Computed values

| Formula | Space group | System | measured | Theory | Remark | Result |
|---|---|---|---|---|---|---|
| Au3 S1 Se3 V1 | R3m | - | - | PBEsol | doubtful | average electronic part of the relative permittivity 10.14; static refractive index n(0) averaged over directions 3.184 |
| Mg2 Pt1 Si1 Sr1 | I4mm | - | - | optB88-vdW | - | formation energy per atom -0.7 eV/atom |
| Al3 Mo1 Ru4 | P4/mmm | - | - | r2SCAN | without LO-TO splitting | highest phonon wavenumber at q = 0 (without LO–TO splitting) 378 1/cm |
| Ba1 Cu3 O4 | Cmmm | +1.5% strain applied along the [001] axis | - | r2SCAN | - | maximum spin magnetic moment on a single atom 0.567 Bohr magnetons; ΔE vs. the undeformed cell 0.655 meV/atom; applied uniaxial stress (σ > 0 for tension) 0.935 GPa |
| Cu1 Fe1 In1 Ti1 | F-43m | - | - | PBEsol | not the ground state | net spin moment 0.3 μ_B/atom |
| Al1 B6 Mg2 | R-3m | - | - | r2SCAN | - | longitudinal wave speed cL in a polycrystal 11.04 km s⁻¹; polycrystalline transverse sound velocity 6.815 km s⁻¹; elastic Debye temperature θD 1075 K |
| Al3 Ge1 Sc2 | R-3m | - | - | MACE-MPA-0 (machine-learned potential) | - | volume 18 Å³ per atom |
| C1 Mn2 Sb1 | P63/mmc | lattice fixed to that of Nb2CSb | - | LAK | - | near-Fermi-level density of states (DOS, window half-width ≈ 0.2 eV) 0.668 states/eV per atom; spin polarization near the Fermi level -5.97 %; maximum spin magnetic moment on a single atom 3.813 Bohr magnetons |
| ordered In0.75Al0.25Sb0.25P0.25As0.5 | Cm | - | - | LDA | without LO-TO splitting | highest phonon wavenumber at q = 0 (without LO–TO splitting) 368 1/cm |
| CuAsS | Pmn21 | - | - | PBEsol+DMFT | - | largest lasting magnetic moment of any d shell in the paramagnetic regime 0.006 Bohr magnetons; largest instantaneous d-shell moment m_inst 0.468 Bohr magnetons; quasiparticle mass renormalization 1.006 |
| Hf3Al2B4 | R32 | +1.6% uniaxial strain along [1-100], other dimensions held | - | HISS | - | computed electronic band gap 0.0 eV |
| chalcopyrite NaPN2 | I-42d | - | - | PET-OMAD-S (machine-learned potential) | without LO-TO splitting | highest phonon wavenumber at q = 0 (without LO–TO splitting) 1080 1/cm |
| SrMgPt2Si2 | P-3m1 | - | - | LDA | - | computed electronic band gap 0.0 eV |
| Ag2 Ca2 F2 Se1 Te1 | P4mm | - | - | PET-MAD-S 1.6 (machine-learned potential) | - | GH 26.44 GPa; isotropic Young's modulus in the Voigt–Reuss–Hill (VRH) scheme 69.23 GPa; C11 105.7 GPa; C12 41.12 GPa; C13 44.32 GPa; C33 78.16 GPa |
| Ga1 N1 P1 Sb1 | P3m1 | lattice fixed to that of GaAlNP | - | HSE06 | - | near-Fermi-level density of states (DOS, window half-width ≈ 0.2 eV) 0.133 states/eV per atom |
| Pb2 Rb2 S3 | C2/m | - | - | PBEsol | - | formation energy per atom -0.8 eV/atom |
| V4CrMo5 | Amm2 | - | - | r2SCAN | - | average distance from Mo to its 8 nearest neighbors 2.640 Å |
| P2 Se1 | P21/m | +1.5% isotropic strain within the (001) plane | - | PET-MAD-S 1.6+D3(BJ) (machine-learned potential) | - | volume 21 Å³ per atom |
| chalcopyrite ZnGeAs2 | - | under 2 GPa pressure | ZnGeAs2 (I-42d) at ambient pressure: highest zone-centre phonon = 276 cm⁻¹ (room-temperature micro-Raman) | r2SCAN | without LO-TO splitting | highest phonon wavenumber at q = 0 (without LO–TO splitting) 281 1/cm |
| ordered In0.5Al0.5P | P-4m2 | under 1 GPa pressure | - | SevenNet-0 (machine-learned potential) | - | volume 23 Å³ per atom |
| S4 Se2 Sn2 Zr1 | Cm | +0.75% isotropic strain within the (010) plane | - | r2SCAN+D3(BJ) | - | computed electronic band gap 0.7 eV |
| C2 Si1 Ti1 | P-4m2 | - | - | PBEsol | - | direction-averaged hole mass mh (harmonic mean) 1.193 m_0; GH 56.97 GPa; isotropic Young's modulus in the Voigt–Reuss–Hill (VRH) scheme 155.4 GPa; C11 359.2 GPa; C12 68.02 GPa |
| Li1 Pd2 Sn1 | Fm-3m | - | volume = 15.36 Å³/atom (diffraction) | MS2 | - | volume 15 Å³ per atom |
| MgZnS2 | Pna21 | - | - | HSE06 | - | computed minimum direct energy gap 4.036 eV |
| ordered Cd0.25Hg0.25Zn0.5Se | P-42m | lattice fixed to that of CdHgZn2S4 | - | PBEsol | doubtful | average electronic part of the relative permittivity 8.693; static refractive index n(0) averaged over directions 2.948 |
| Ni2 Pt1 Ru3 | P3m1 | - | - | PBEsol | - | lattice constant a 2.670 Å; c lattice constant 12.49 Å; density 13.26 g cm⁻³; average nearest-neighbor distance 2.537 Å |
| As1 B5 N2 P2 | I-4m2 | under 2.5 GPa pressure | - | r2SCAN | - | lattice constant a 2.995 Å; c lattice constant 21.23 Å; density 3.817 g cm⁻³; average nearest-neighbor distance 1.796 Å; shortest B–neighbor distance in the first coordination shell 1.718 Å; maximum first-shell bond length around boron 1.904 Å |
| Nb2GaC MAX phase | P63/mmc | +0.8% isotropic strain within the (10-10) plane | - | CHGNet 0.3.0 (machine-learned potential) | - | ΔE vs. the undeformed cell 0.522 meV/atom; mean in-plane normal stress in the tension-positive convention 0.710 GPa |
| Mn2 Pt1 W1 | P4/mmm | +0.8% strain applied along the [110] axis | - | PBEsol | - | wavenumber of the lowest-lying optical phonon at the Brillouin zone centre (negative if imaginary) 112.2 1/cm |
| Ag1 Cu2 Ga1 | P-6m2 | - | - | PBEsol | - | elastic Debye temperature θD 312.2 K |
| ordered Cd0.25Hg0.25Zn0.5Te | P3m1 | - | - | Stillinger-Weber (force field) | without LO-TO splitting | highest phonon wavenumber at q = 0 (without LO–TO splitting) 268 1/cm |
| Cs5CuO2Te | P4/mmm | - | - | PBEsol | - | wavenumber of the lowest-lying optical phonon at the Brillouin zone centre (negative if imaginary) 32.49 1/cm |